1. delta-GaSe (P63mc): LDA (remark: doubtful: it includes the strain energy of another functional's geometry) formation energy from the elements -0.56 eV/atom [expt.: GaSe (phase not stated): formation enthalpy -35 kcal/mol (298 K, combustion calorimetry)]
2. Cs$_{2}$CuNbSe$_{4}$ (Fddd), at 0.5 GPa: PBEsol atomic volume 31.6 Å3/atom [expt.: Cs2CuNbSe4 (Fddd) at ambient pressure: volume 33.39 Å³/atom (293 K, diffraction)]
3. CoWP (Pnma), [001]–[100] shear strain: +5.4%: PBEsol calculated E$_{g}$ 0.00 eV
4. Ge$_{3}$C (P3m1): GFN1-xTB (tight binding) G$_{H}$ 31.41 GPa, Young's modulus (Voigt–Reuss–Hill average) 84.85 GPa, single-crystal elastic constant C11 128.8 GPa, single-crystal elastic constant C12 82.63 GPa, single-crystal elastic constant C13 57.29 GPa, single-crystal elastic constant C33 208.6 GPa
5. 21R-carborundum (R3m): r2SCAN calculated E$_{g}$ 0.00 eV [expt.: band gap 2.86 eV (21R, 4.2 K, indirect, exciton gap (exciton binding energy not added))]
6. ordered Sn$_{0.5}$Ge$_{0.5}$O$_{2}$ (P321), at 0.5 GPa: r2SCAN CBM effective mass 0.44 m0
7. platinum disulphide (PtS$_{2}$) (P-3m1): optB88-vdW (remark: doubtful: it relaxed to a cell whose proportions differ from the given one's by over 8%) single-crystal elastic constant C33 29.82 GPa, single-crystal elastic constant C44 24.83 GPa, polycrystalline Poisson's ratio ν (Hill average) 0.221
8. MgCdZnSe$_{3}$ (P3m1): LDA CBM effective mass 0.09 m0
9. A15 triniobium germanide (Pm-3n): PBE atomic volume 17.2 Å3/atom [expt.: volume 17.25 Å³/atom (diffraction)]
10. TaTi$_{3}$Si$_{4}$ (Pmmm), under uniaxial strain of -1% in the [001] direction: PBEsol atomic volume 14.5 Å3/atom
11. ZrW4Ti3Si8 (Pm): MACE-MPA-0 (machine-learned potential) (remark: doubtful: it relaxed to a cell whose proportions differ from the given one's by over 8%) lowest zone-centre optic mode frequency (negative when imaginary) 76.52 cm^-1
12. chalcopyrite AgAlSe2 (I-42d), -3% biaxial strain in the (100) plane: PBE lowest zone-centre optic mode frequency (negative when imaginary) 17.64 cm^-1